DFT results

We ran PET-OMAD-S (machine-learned potential) on Zr (Fm-3m) and found that its average volume per atom is 22.2 Å³ per atom. In experiments on Zr (Im-3m), the volume is 23.72 Å³/atom (diffraction).
We ran DFT-PBEsol on zinc-blende indium phosphide (F-43m) (+2% uniaxial strain along [111]) and found that its average volume per atom is 25.6 Å³ per atom. When unstrained InP (F-43m) is measured, the volume is 25.41 Å³/atom (diffraction).
We ran PET-OMAD-S (machine-learned potential) on MgTiSe3 (R-3) and found that its average volume per atom is 21.6 Å³ per atom.
When zinc-blende BP (F-43m) (-3% biaxial strain in the (111) plane) is calculated with DFT-PBEsol, the average volume per atom is 11.0 Å³ per atom. When unstrained BP (F-43m) is measured, the volume is 11.68 Å³/atom (diffraction).
When magnesium silicide (Mg$_2$Si) (Fm-3m) (+3% uniaxial strain along [111]) is calculated with PET-OMAD-S (machine-learned potential), the average volume per atom is 21.5 Å³ per atom. As measured, unstrained Mg2Si (Fm-3m) has a volume of 21.22 Å³/atom (diffraction).
When Hf2CN (P4/mmm) is calculated with DFT-PBE, the average volume per atom is 12.2 Å³ per atom.
We ran PET-OMAD-S+D3(BJ) (machine-learned potential) on ordered Sc$_{0.5}$Al$_{0.5}$N (R-3m) and found that its average volume per atom is 9.5 Å³ per atom.
We ran DFT-PBEsol on NaBiTe$_2$ (R-3m) and found that its average volume per atom is 32.1 Å³ per atom.
We ran LAK on antifluorite sodium oxide (-1% uniaxial strain along [001]) and found that its average volume per atom is 13.7 Å³ per atom. Experimentally, unstrained Na2O (Fm-3m) has a volume of 14.25 Å³/atom (diffraction).
We ran Tersoff (force field) on 2H-silicon carbide (+0.8% biaxial strain in the (0001) plane) and found that its average volume per atom is 10.5 Å³ per atom. Experimentally, unstrained SiC (P63mc) has a volume of 10.34 Å³/atom (diffraction).
We ran DFT (LDA) on LiAgGe (P6$_3$/mmc) and found that its average volume per atom is 16.0 Å³ per atom.
We ran DFT-PBEsol on face-centered cubic palladium (at 20 GPa) and found that its average volume per atom is 13.4 Å³ per atom. In experiments on Pd (Fm-3m) at ambient pressure, the volume is 14.75 Å³/atom (diffraction).